PBE run on h-TiAl₂, uniaxial [100] strain of +2.4% finished: average DOS within approximately ±0.2 eV of the Fermi level = 0.474 states/eV per atom, strain energy E_s = 4.696 meV per atom, uniaxial normal stress (compression negative) = 3.954 GPa
PBEsol run on Y₂O₃ (P4̄m2, no. 115) finished: calculated density = 4.896 g/cc, average nearest-neighbor distance = 2.250 Å, a = 3.740 Å, lattice parameter c = 5.475 Å, average distance from the Y site to its 6 nearest neighbors = 2.283 Å [experiment: Y2O3 (cubic, Ia-3): density = 5.03 g/cm³ (theoretical density)]
LDA run on HfTa₂ZrSi₄ (Pmm2, no. 25), +3% biaxial (001) strain at constant perpendicular cell length finished: average DOS within approximately ±0.2 eV of the Fermi level = 0.442 states/eV per atom, strain energy E_s = 33.54 meV per atom, mean in-plane stress (negative in compression) = 10.28 GPa
PBE0 run on Pb₂GeSe₃ (P3̄m1, no. 164), -0.5% equibiaxial strain in (101̄0) finished: calculated band gap E_g = 0.00 eV
PET-OMAD-S (machine-learned potential) run on MgZnO₂ (R3̄m, no. 166), uniaxial [11̄00] strain of +1% (remark: without LO-TO splitting) finished: top zone-centre optical mode = 531 cm^-1
PBEsol run on InAl₂Sb₃ (P3m1, no. 156), uniaxial [11̄00] strain of +1.5% finished: calculated band gap E_g = 0.43 eV
PBEsol run on Pt₂Si (P6₃/mmc, no. 194) finished: volume per atom = 14.6 A^3/atom [experiment: Pt2Si (I4/mmm): volume = 15.49 Å³/atom (diffraction)]
PBEsol run on KMnH3 (Pm-3m), spins alternating (111) planes finished: maximum atom-resolved spin moment = 3.479 μB, energy difference ΔE with respect to the ferromagnetically initialised state = 24.02 meV per Mn atom
PBE run on CaCdZnS₃ (P3m1, no. 156) finished: ε_s = 9.5
PET-OMat-S (machine-learned potential) run on CuSbS2 (R-3m) finished: volume per atom = 19.0 A^3/atom [experiment: CuSbS2 (Pnma): volume = 20.70 Å³/atom (diffraction)]
HSE06@PBE run on HfZrSe₄, 2D slab, biaxially strained in plane by +0.8% finished: EA = 4.64 eV
PBEsol run on WMoO₆ (P4mm, no. 99), +1% equibiaxial strain in (001) (remark: doubtful: the gap is so narrow that the bands may be crossed or inverted) finished: calculated band gap E_g = 0.14 eV
PBE run on SrSnHf₂O₆ (P4/mmm, no. 123) (remark: doubtful) finished: harmonic average of the effective mass of holes over crystal directions = 1.540 m_0
PBE run on Tl₂Al₂SSe₃ (P3m1, no. 156), uniaxial [11̄00] strain of -2.4% finished: CBM effective mass = 0.11 m_0
PBEsol run on ScInAl2N4 (Pm), +1% biaxial strain in the (100) plane finished: a = 5.076 Å, b = 3.324 Å, lattice parameter c = 5.933 Å, calculated density = 4.474 g/cc, average nearest-neighbor distance = 1.952 Å, smallest first-neighbour distance of scandium = 2.071 Å
PBEsol run on HfZr₂GeO₈ (I4̄, no. 82), +0.5% equibiaxial strain in (001) finished: volume per atom = 10.9 A^3/atom
PBE run on Zn₂GaAl₃O₈ (Cm, no. 8), fixed Zn₂InAl₃O₈ cell finished: average nearest-neighbor distance = 1.946 Å, average distance from the Ga site to its 6 nearest neighbors = 2.108 Å
PBEsol run on cubic SrRuO₃, pressure: 7.5 GPa finished: volume per atom = 11.5 A^3/atom [experiment: SrRuO3 (Pnma) at ambient pressure: volume = 12.08 Å³/atom (diffraction)]
PBE run on InGaSb2 (P3m1) finished: volume per atom = 33.3 A^3/atom
PBEsol run on NbMnCoAl (F4̄3m, no. 216), -0.5% equibiaxial strain in (001) (remark: without LO-TO splitting) finished: top zone-centre optical mode = 343 cm^-1
SevenNet-0 (machine-learned potential) run on Mg₃CdZn₂O₆ (Cm, no. 8), +2% equibiaxial strain in (001) finished: volume per atom = 13.2 A^3/atom
PBE run on Fe₅Hg₃Ge₂ (Cmcm, no. 63) finished: a = 4.110 Å, b = 12.32 Å, lattice parameter c = 12.73 Å
HSE06@PBE run on orthorhombic Sb2Se3 (Pnma), -1.5% biaxial strain in the (100) plane finished: calculated E_g^dir = 1.343 eV [experiment: unstrained Sb2Se3 (orthorhombic, Pnma): smallest direct gap = 1.17 eV (298 K)]
LDA run on Sr₂OCl₂ (Cmmm, no. 65) finished: calculated band gap E_g = 3.24 eV